We ran revPBE on rock-salt NaCl in Fm-3m and found that its volume is 24.9 Å³ per atom. Experiment gives it a volume of 22.42 Å³/atom (295 K, diffraction).